First-principles data

Crystal & Space group & System & Theory & Remark & Result & expt. \\
\hline
BeCd$_{4}$Te$_{5}$ & R3m, rhombohedral & - & MACE-MPA-0+D3(BJ) (machine-learned potential) & - & cell volume per atom 32.3 Å³ per atom & - \\
Ga$_{3}$NPSb & P3m1, trigonal & at p = 2 GPa & HSE06 & - & calculated band-gap energy 0.00 eV & - \\
AcLi$_{2}$NaP$_{2}$ & P$\bar{3}$m1, trigonal & - & PBEsol & - & cell volume per atom 19.7 Å³ per atom & - \\
InOY$_{3}$ & Pm$\bar{3}$m, cubic & - & MACE-MPA-0 (machine-learned potential) & - & enthalpy of formation -1.50 eV per atom & - \\
GeNbNi & P4/nmm, tetragonal & - & PBEsol & - & electronic DOS in a window of about ±0.2 eV centered on the Fermi energy 0.834 states/eV per atom; Voigt–Reuss–Hill shear modulus 83.95 GPa; E$_{VRH}$ 221.6 GPa; elastic constant C$_{11}$ 278.0 GPa; elastic constant C$_{12}$ 168.9 GPa; elastic constant C$_{13}$ 158.1 GPa & - \\
Al$_{2}$CsKSi$_{2}$ & P4mm, tetragonal & - & MACE-MPA-0 (machine-learned potential) & - & bulk modulus B$_{0}$ 17 GPa & - \\
Ag$_{2}$GaInTe$_{4}$ & I$\bar{4}$2m, tetragonal & - & PBEsol & - & Voigt–Reuss–Hill shear modulus 15.38 GPa; E$_{VRH}$ 41.58 GPa; elastic constant C$_{11}$ 59.06 GPa; elastic constant C$_{12}$ 40.27 GPa; elastic constant C$_{13}$ 40.65 GPa; elastic constant C$_{33}$ 60.41 GPa & - \\
LaPtNiSn & R3m & - & r²SCAN & - & calculated density 9.851 g/cm^3; mean nearest-neighbour distance 2.693 Å; lattice parameter a 4.490 Å; lattice parameter c 14.81 Å; average nearest-neighbor distance at the 6-coordinate Sn site 2.656 Å & - \\
CdMg$_{3}$Se$_{4}$ & R$\bar{3}$m, rhombohedral & - & PBEsol & - & static k value 21.2 & - \\
chalcopyrite CuInSe2 & I-42d & - & N12 & - & cell volume per atom 24.3 Å³ per atom & volume = 24.30 Å³/atom (293 K, diffraction) \\
zincblende BeSe & - & (001) plane strained biaxially by +1%, remaining dimensions unchanged & LDA & - & E$_{strained}$ − E$_{unstrained}$ 1.959 meV/atom; average in-plane stress (tensile positive) 1.872 GPa & - \\
Ti3Ir2Ge3 & P-62m & - & PBEsol & - & cell volume per atom 15.5 Å³ per atom & - \\
RuTa$_{3}$W$_{2}$ & P4/mmm, tetragonal & - & SOGGA11 & - & enthalpy of formation -0.24 eV per atom & - \\
AsBGaN & P$\bar{6}$m2, hexagonal & at p = 2 GPa & r²SCAN+D3(BJ) & - & lattice parameter a 3.265 Å; calculated density 4.655 g/cm^3; mean nearest-neighbour distance 1.885 Å; shortest center-to-vertex distance in the B coordination polyhedron 1.885 Å; longest B bond length in the first coordination shell 1.885 Å; ΔV/V$_{0}$ -5.844 % & - \\
In$_{3}$Ti & I4/mmm, tetragonal & - & HSE06 & - & cell volume per atom 20.9 Å³ per atom & - \\
AgSc$_{2}$Zn & Cmcm, orthorhombic & - & PBEsol & - & Debye temperature Θ$_{D}$ from the average sound velocity 296.4 K & - \\
AgAu$_{3}$Bi$_{2}$ & I4/mmm, tetragonal & - & HSE12s & - & lowest Γ-point phonon frequency excluding acoustic modes (imaginary reported as negative) 10.78 cm^-1 & - \\
ClLaSe & F$\bar{4}$3m, cubic & - & vdW-DF-C09 & doubtful & directional harmonic mean hole mass ⟨1/m$_{h}$*⟩⁻¹ 0.806 mₑ & - \\
BeCdSe2 & I-42d & - & PBEsol+D3 & - & CBM effective mass 0.15 mₑ & - \\
Ba2ErTaO6 & Fm-3m & - & r²SCAN & - & enthalpy of formation -3.45 eV per atom & - \\
PdIn & P6/mmm & - & HSEsol & - & cell volume per atom 19.7 Å³ per atom & - \\
ZnTe & F-43m & -1.6% uniaxial strain along [111] & r²SCAN & - & static k value 10.4 & unstrained ZnTe (sphalerite, F-43m): static permittivity = 9.67 \\
BrHIY & P6$_{3}$mc, hexagonal & +2% axial strain in the [0001] direction & r²SCAN+D3(BJ) & without LO-TO splitting & ω$_{max}$(Γ) 1015 cm^-1 & - \\
LaPdGe2Si & I4mm & - & r²SCAN & without LO-TO splitting & ω$_{max}$(Γ) 332 cm^-1 & - \\
BaCo$_{3}$O$_{5}$Sr & Amm2, orthorhombic & - & SevenNet-0 (machine-learned potential) & doubtful: it relaxed to a cell whose proportions differ from the given one's by over 8% & cell volume per atom 15.0 Å³ per atom & - \\
AsCo$_{2}$GeY & Fmm2, orthorhombic & - & OFR2 & - & net spin moment 0.27 μB per atom & - \\
AuKO$_{8}$Se$_{2}$ & P$\bar{1}$, triclinic & - & PBEsol & doubtful & directional harmonic mean hole mass ⟨1/m$_{h}$*⟩⁻¹ 4.262 mₑ & - \\
MoNb$_{2}$ & I4/mmm, tetragonal & - & PBEsol & - & cell volume per atom 16.7 Å³ per atom & - \\
BiIn$_{2}$Sb & P$\bar{4}$m2, tetragonal & - & HSE06 & - & cell volume per atom 36.7 Å³ per atom & - \\
tetragonal MoO$_{2}$ & - & - & PBEsol & without LO-TO splitting & ω$_{max}$(Γ) 618 cm^-1 & MoO2 (monoclinic, P21/c): highest zone-centre phonon = 740 cm⁻¹ (film, Raman spectroscopy) \\
Ga$_{3}$PtSr & I4mm, tetragonal & - & PET-OMAD-S (machine-learned potential) & - & lowest Γ-point phonon frequency excluding acoustic modes (imaginary reported as negative) 76.16 cm^-1 & - \\
Al$_{2}$AsGa$_{2}$N$_{3}$ & P3m1, trigonal & - & SCAN+rVV10 & doubtful: the cell isn't fully relaxed & cell volume per atom 13.4 Å³ per atom & - \\